crystal & space group & system & method & result & lab value \\
\hline
IrCo & R-3m, #166 & - & DFT (PBEsol) & a-axis length 2.632 angstrom; c-axis lattice parameter 12.41 angstrom; density ρ 16.80 g cm⁻³; average nearest-neighbor distance 2.566 angstrom & - \\
LuEu4Hg24 & I-43m, #217 & - & PBE+U & a-axis length 11.61 angstrom & - \\
PtNi2TeO6 & R3 & -1.6% uniaxial strain along [11-20] & DFT (PBE) & a-axis length 5.348 angstrom; c-axis lattice parameter 14.11 angstrom; density ρ 7.728 g cm⁻³; average nearest-neighbor distance 2.061 angstrom; minimum first-shell coordination distance d_min of Ni 2.044 angstrom; maximum distance from Ni to its first-shell neighbors 2.154 angstrom & - \\
Ge2Ti2Te5 & P-3m1, #164 & - & rev-vdW-DF2 & a-axis length 3.803 angstrom; c-axis lattice parameter 18.56 angstrom; density ρ 6.277 g cm⁻³; average nearest-neighbor distance 2.821 angstrom; minimum first-shell coordination distance d_min of Ge 2.915 angstrom; maximum distance from Ge to its first-shell neighbors 3.263 angstrom & - \\
Au3In2Sn & C2/m & - & DFT (PBEsol) & a-axis length 8.253 angstrom; b-axis lattice constant 5.329 angstrom; c-axis lattice parameter 6.139 angstrom; density ρ 12.48 g cm⁻³; average nearest-neighbor distance 2.742 angstrom; interaxial angle β in the conventional cell 112.3 ° & - \\
CoPd & R-3m, #166 & - & DFT (PBE) & a-axis length 2.681 angstrom; c-axis lattice parameter 25.68 angstrom; density ρ 10.31 g cm⁻³; average nearest-neighbor distance 2.538 angstrom & - \\
NbMoSe4 & - & nanosheet & DFT (PBE) & a-axis length 3.407 angstrom; b-axis lattice constant 5.900 angstrom; average nearest-neighbor distance 2.565 angstrom; separation of the outermost nuclei along the surface normal 3.374 angstrom; minimum first-shell coordination distance d_min of Se 2.557 angstrom; maximum distance from Se to its first-shell neighbors 2.609 angstrom & - \\
Ta3VO10 & Pm, #6 & under biaxial strain of +0.8% in the (001) plane & DFT (PBEsol) & a-axis length 3.910 angstrom; b-axis lattice constant 3.821 angstrom & - \\
SnSi3O8 & C2, #5 & at 9 GPa & DFT (PBEsol) & a-axis length 6.408 angstrom; b-axis lattice constant 6.245 angstrom; c-axis lattice parameter 6.752 angstrom; density ρ 4.068 g cm⁻³; average nearest-neighbor distance 1.651 angstrom; minimum first-shell coordination distance d_min of Si 1.612 angstrom & - \\
Mn2Cu3 & C2/m, #12 & under biaxial strain of +2% in the (001) plane & DFT (PBEsol) & a-axis length 8.691 angstrom; b-axis lattice constant 2.661 angstrom; c-axis lattice parameter 6.271 angstrom; density ρ 8.233 g cm⁻³; average nearest-neighbor distance 2.518 angstrom; minimum first-shell coordination distance d_min of Cu 2.505 angstrom & - \\
In2TeS & Fmmm & -1.6% uniaxial strain along [001] & r2SCAN meta-GGA & a-axis length 7.002 angstrom; b-axis lattice constant 11.81 angstrom; c-axis lattice parameter 11.58 angstrom; density ρ 5.401 g cm⁻³; average nearest-neighbor distance 2.827 angstrom; minimum first-shell coordination distance d_min of S 2.503 angstrom & - \\
GeSiN2O & Cc, #9 & - & DFT (PBE) & a-axis length 9.238 angstrom; b-axis lattice constant 5.701 angstrom; c-axis lattice parameter 5.044 angstrom; density ρ 3.619 g cm⁻³; average nearest-neighbor distance 1.716 angstrom; interaxial angle β in the conventional cell 90.75 ° & - \\
CuMnSb & I-4m2, #119 & - & DFT (PBE) & a-axis length 4.317 angstrom; c-axis lattice parameter 6.064 angstrom; density ρ 7.059 g cm⁻³; average nearest-neighbor distance 2.638 angstrom; minimum first-shell coordination distance d_min of Sb 2.638 angstrom; maximum distance from Sb to its first-shell neighbors 2.638 angstrom & - \\
BiSbTe2 & P3m1, #156 & - & PBE+D3(BJ) & a-axis length 4.363 angstrom; c-axis lattice parameter 23.58 angstrom; density ρ 7.507 g cm⁻³; average nearest-neighbor distance 3.059 angstrom; minimum first-shell coordination distance d_min of Te 3.015 angstrom; maximum distance from Te to its first-shell neighbors 3.415 angstrom & - \\
tetradymite-type Sb2SeTe2 & - & under biaxial strain of +0.8% in the (0001) plane & PBE+D3(BJ) & a-axis length 4.220 angstrom; c-axis lattice parameter 29.07 angstrom; density ρ 6.419 g cm⁻³; average nearest-neighbor distance 2.993 angstrom; minimum first-shell coordination distance d_min of Se 3.000 angstrom; maximum distance from Se to its first-shell neighbors 3.000 angstrom & unstrained Sb2SeTe2 (R-3m): a = 4.188, c = 29.937 Å (302 K, diffraction) \\
Sc2OSeTe & R3m, #160 & - & DFT (PBEsol) & a-axis length 3.652 angstrom; c-axis lattice parameter 24.73 angstrom; density ρ 5.448 g cm⁻³; average nearest-neighbor distance 2.468 angstrom & - \\
HfZrSi2O8 & I-4m2 & +1.5% biaxial strain in the (001) plane & DFT-LDA & a-axis length 6.640 angstrom; c-axis lattice parameter 5.876 angstrom; density ρ 5.818 g cm⁻³; average nearest-neighbor distance 1.709 angstrom; minimum first-shell coordination distance d_min of Zr 2.142 angstrom; maximum distance from Zr to its first-shell neighbors 2.236 angstrom & - \\
AgCuHgI4 & P222 & +1.6% biaxial strain in the (100) plane & DFT (PBE) & a-axis length 6.156 angstrom; b-axis lattice constant 6.524 angstrom; c-axis lattice parameter 6.641 angstrom; density ρ 5.477 g cm⁻³; average nearest-neighbor distance 2.707 angstrom; minimum first-shell coordination distance d_min of Cu 2.637 angstrom & - \\
Ti2SiN & R-3m, #166 & - & r2SCAN meta-GGA & a-axis length 2.985 angstrom; c-axis lattice parameter 19.53 angstrom; density ρ 4.557 g cm⁻³; average nearest-neighbor distance 2.236 angstrom; minimum first-shell coordination distance d_min of Si 2.712 angstrom; maximum distance from Si to its first-shell neighbors 2.985 angstrom & - \\
Tm2Co3B6 & Cmmm, #65 & - & DFT (PBE) & a-axis length 7.640 angstrom; b-axis lattice constant 8.497 angstrom; c-axis lattice parameter 3.456 angstrom & - \\
altaite (PbTe) & - & - & DFT (PBE) & a-axis length 6.563 angstrom; density ρ 7.868 g cm⁻³; average nearest-neighbor distance 3.281 angstrom & a = 6.46 Å (cubic, 298 K), density = 8.2379 g/cm³ (single crystal, 303.2 K) \\
NaZnHCl2 & Pmmm & - & DFT (PBEsol) & a-axis length 3.407 angstrom; b-axis lattice constant 3.528 angstrom; c-axis lattice parameter 6.974 angstrom; density ρ 3.175 g cm⁻³; average nearest-neighbor distance 2.293 angstrom & - \\
TiTaGeSi3 & C2, #5 & - & DFT (PBEsol) & a-axis length 4.818 angstrom; b-axis lattice constant 8.323 angstrom; c-axis lattice parameter 4.947 angstrom; density ρ 7.389 g cm⁻³; average nearest-neighbor distance 2.555 angstrom; interaxial angle β in the conventional cell 119.1 ° & - \\
In6P3As2Sb & P-4m2 & -1.2% uniaxial strain along [110] & DFT (PBEsol) & a-axis length 4.269 angstrom; c-axis lattice parameter 18.23 angstrom; density ρ 5.266 g cm⁻³; average nearest-neighbor distance 2.596 angstrom; minimum first-shell coordination distance d_min of In 2.570 angstrom; maximum distance from In to its first-shell neighbors 2.763 angstrom & - \\